Computed values

Task: estimate the HSE06 result for trigonal Cd2 La1 S3 (P-3m1, #164).
Answer: formation energy -1.13 eV per atom

Q: What does SevenNet-0 (machine-learned potential) give for monoclinic O6 Pb1 Sr2 Zr1 (Pm, #6)?
A: The volume is 19.6 Å³ per atom.

Task: estimate the LDA result for hexagonal Mo1 N4 Ti3 (P-6m2, #187).
Answer: density of states within about 0.2 eV of the Fermi level 0.666 states/eV per atom

Q: What does r²SCAN+rVV10 give for MgZn3Sn4As8 (P1)?
A: The hole mass (harmonic mean over directions) is 0.115 m_e.

Q: What does HSE03 give for monoclinic Al1 O4 Ta1 (C2/c, #15) (remark: doubtful)?
A: The computed smallest direct gap is 5.125 eV.

Measurements on Ga0.25Al0.75N (alloy, wurtzite, P63mc) find a band gap of 5.25 eV (film, 300 K, deep-UV photoluminescence).
Q: What does HSEsol give for orthorhombic ordered Ga0.25Al0.75N (Amm2, #38) (-0.5% biaxial strain in the (001) plane)?
A: The computed smallest direct gap is 4.418 eV.

Task: estimate the GGA-PBEsol result for ThCr2Si2-type BaRh2As2 (I4/mmm, #139).
Answer: resistivity from phonons at 300 K (in the basal plane) 35.21 μΩ cm, resistivity from phonons at 300 K (along c) 34.77 μΩ cm, electron-phonon coupling constant λ 0.474 and electrons' mean free path at 300 K 4.470 nm

Q: What does HSE06 give for tetragonal Au2 Ge1 S4 Zn1 (I-42m, #121)?
A: The computed band gap is 0.70 eV.

Q: What does r²SCAN give for MoZn2Ga (P4/mmm)?
A: The density of states within about 0.2 eV of the Fermi level is 0.587 states/eV per atom, the mean Fermi velocity is 3.627 10⁵ m/s, the Drude plasma energy (mean over directions) is 4.880 eV, the Drude plasma energy (in the basal plane) is 5.215 eV, the Drude plasma energy (along c) is 4.131 eV and the resistivity times mean free path, ρλ (mean over directions) is 12.53 10⁻¹⁶ Ω m².

Q: What does MACE-MPA-0 (machine-learned potential) give for tetragonal Ni1 Pd2 Sc3 (P4/mmm, #123) (remark: without LO-TO splitting)?
A: The highest zone-center phonon frequency is 213 cm⁻¹.

Task: estimate the AM05+SOC result for ScTiRuFe (F-43m) (on the lattice of ScZrRuFe).
Answer: density of states within about 0.2 eV of the Fermi level 0.920 states/eV per atom, largest spin moment on one atom 0.825 μB and largest orbital moment on one atom, in size 0.054 μB

Q: What does HSE06 give for rhombohedral Ca2 Ga3 Mg1 (R-3m, #166)?
A: The volume is 22.3 Å³ per atom.

Q: What does LDA give for MoRuIrO6 (P3m1) (+0.5% biaxial strain in the (0001) plane)?
A: The net magnetic moment is 0.20 μB per atom.

Task: estimate the r²SCAN result for trigonal Ge1 Si11 (P3m1, #156).
Answer: volume 20.3 Å³ per atom

Q: What does PET-OMat-S (machine-learned potential) give for tetragonal Au1 Ta3 Zn2 (P4/mmm, #123)?
A: The shear modulus (Hill average) is 66.29 GPa, the Young's modulus (Hill average) is 175.0 GPa, the elastic constant C11 is 257.1 GPa, the elastic constant C12 is 104.7 GPa, the elastic constant C13 is 127.9 GPa and the elastic constant C33 is 223.1 GPa.

Q: What does r²SCAN give for tetragonal Ag1 Al1 Cd2 Te4 (I-42m, #121)?
A: The lowest optical phonon at the zone centre (negative if imaginary) is 33.10 cm⁻¹.